Calculated properties

MgV₄GaC₂ (space group P6̄m2) by r2SCAN → a-axis lattice constant 2.935 Å, cell length c 13.39 Å, density 5.349 g/cm^3, average distance from each atom to its closest neighbor 2.207 Å
BaIrNiZn (space group R3m) by HSE06 → atomic volume 21.9 Å^3/atom
MgLu₂Ag (space group Fm3̄m) by r2SCAN → density 8.452 g/cm^3, average distance from each atom to its closest neighbor 3.133 Å, a-axis lattice constant 7.236 Å, average distance from the Lu site to its 8 nearest neighbors 3.133 Å
Ba₂SnO₄ (space group Fddd) by SevenNet-l3i5 (machine-learned potential) → atomic volume 20.9 Å^3/atom [experimental value: Ba2SnO4 (I4/mmm): volume 16.17 Å³/atom (diffraction)]
RbInSe (space group Cmcm), +2% uniaxial strain along [010], other dimensions held by optB88-vdW → calculated E_g 0.00 eV
CaMg₂Bi₂ (space group P3̄m1), -0.75% biaxial strain in the (0001) plane by r2SCAN → lowest zone-center optical phonon frequency (negative if imaginary) 59.29 cm-1, average κ_L at 300 K 4.971 W/(m·K), κ_lat ⊥ c at 300 K 4.968 W/(m·K), c-axis lattice thermal conductivity at 300 K 4.979 W/(m·K), lattice thermal conductivity (κ_xx + κ_yy + κ_zz)/3 at 300 K with one isotope per element 5.001 W/(m·K) [experimental value: unstrained CaMg2Bi2 (P-3m1): thermal conductivity 2.91 W/(m K) (polycrystal, 295 K, less the electrons' part, measured total less Wiedemann-Franz electronic part); unstrained CaMg2Bi2 (P-3m1): thermal conductivity 2.9 W/(m K) (polycrystal, 302 K, less the electrons' part)]
BaMgOS (space group P6₃mc) by HSE06 → elastic stiffness coefficient c13 38.88 GPa, elastic stiffness coefficient c33 81.26 GPa, elastic stiffness coefficient c44 28.05 GPa, Hill-averaged Poisson ratio 0.303, aggregate compressional wave velocity V_P 4.841 km s⁻¹, v_t (polycrystal) 2.575 km s⁻¹
antiperovskite Co₄N by LDA → mean density of states in a window of roughly ±0.4 eV centred on E_F 1.317 states/eV per atom, spin polarization ratio near the Fermi energy -66.32 %, largest local magnetic moment (spin contribution) 1.859 μB [experimental value: Co4N (Pm-3m): ordered moment 1.75 μB (film, for Co, 17 K, polarised neutron reflectivity at 0.5 T)]
Ti₂PdTe₃Se₃ (space group R3) by vdW-DF3-opt2 → E_form -0.69 eV atom⁻¹
Li2HfIn3 (space group P4/mmm) by r2SCAN → a-axis lattice constant 3.274 Å, cell length c 10.93 Å, density 7.608 g/cm^3, average distance from each atom to its closest neighbor 2.912 Å, mean separation ⟨d⟩ between indium and its 8 closest neighbors 2.948 Å
LiAg₂Si (space group Fm3̄m) by PET-OMat-S (machine-learned potential) (remark: without LO-TO splitting) → maximum zone-center phonon frequency (no LO-TO splitting) 322 cm-1
MgIn₂ (space group P6̄2m) by LDA → E_form -0.05 eV atom⁻¹
TiVN (space group P4/nmm) by r²SCAN+rVV10 → atomic volume 10.9 Å^3/atom
Pd₃In (space group Pm3̄m), +2% uniaxial strain along [001] by PET-OMAD-S (machine-learned potential) → lowest zone-center optical phonon frequency (negative if imaginary) 113.9 cm-1
La₃As₂Se (space group Immm) by r2SCAN → mean density of states in a window of roughly ±0.2 eV centred on E_F 0.305 states/eV per atom
Sc₂MoAl₅ (space group I4mm) by MS-PBEl (remark: doubtful: it includes the strain energy of another functional's geometry) → E_form -0.32 eV atom⁻¹